Simulation summary

vdW-DF3-opt2 run on CsCl-type TiCo finished: cell volume per atom = 12.9 Å³/atom
HSE06 hybrid DFT run on B19 TiPd (space group Pmma) finished: cell parameter a = 4.584 Å, cell parameter along the b axis = 2.825 Å, lattice parameter c = 4.799 Å [experiment: a = 4.55 Å (powder, X-ray diffraction, on the paper's own axes)]
HSE06 hybrid DFT run on Mg2GeSe4 (space group Pnma), on the r2SCAN structure finished: theoretical minimum direct energy gap = 2.57 eV [experiment: band gap 2.02 eV (orthorhombic, single crystal)]
LAK run on ThSi (space group Pnma) finished: cell parameter a = 8.037 Å, cell parameter along the b axis = 4.160 Å, lattice parameter c = 5.982 Å [experiment: a = 7.88, b = 4.15, c = 5.89 Å (diffraction, on the paper's own axes)]
DFT-LDA run on Fe2GeO4 (space group Fd-3m) finished: cell volume per atom = 10.0 Å³/atom [experiment: volume 10.63 Å³/atom (diffraction)]
QSGW run on vacancy-ordered double perovskite Cs2TeBr6, on the r2SCAN+rVV10 structure finished: theoretical bandgap energy = 3.92 eV [experiment: optical gap 2.2 eV (optical)]
SCAN run on HgCdSBr (space group Cmmm) finished: cell volume per atom = 27.4 Å³/atom
HSE06 hybrid DFT run on cubic Laves phase HfZn2 finished: cell volume per atom = 16.6 Å³/atom [experiment: volume 16.34 Å³/atom (diffraction)]
HSEsol run on rhodochrosite (MnCO3) (space group R-3c) finished: formation enthalpy = -1.81 eV atom⁻¹ [experiment: formation enthalpy -213.9 kcal/mol, or -1.855 eV/atom (crystalline)]
rev-vdW-DF2 run on YAu2 (space group I4/mmm) finished: formation enthalpy = -0.92 eV atom⁻¹ [experiment: formation enthalpy -253.8 kJ/mol (high-temperature direct synthesis calorimetry)]
rVV10 run on K2Sn2S5 (space group C2/c) finished: formation enthalpy = -0.82 eV atom⁻¹
MS2 run on Ta (space group Im-3m) finished: total magnetic moment per atom = 0.00 μB/atom
r2SCAN meta-GGA run on PbCuAsS3 (space group Pmn2_1) finished: formation enthalpy = -0.40 eV atom⁻¹
HSE06+D3 run on Sm-211 (BaSm2CuO5) (remark: in its own antiferromagnetic order; 4f moments left out) finished: total magnetic moment per atom = 0.00 μB/atom
PBE0 run on RbBiGeS4 (space group P2_1/c) finished: theoretical bandgap energy = 3.61 eV [experiment: RbBiGeS4 (monoclinic): band gap 2.23 eV]
vdW-DF2 run on tetragonal Fe2B (space group I4/mcm) finished: Fe spin moment = 1.95 μB [experiment: ordered moment 1.9 μB (tetragonal CuAl2-type, for Fe)]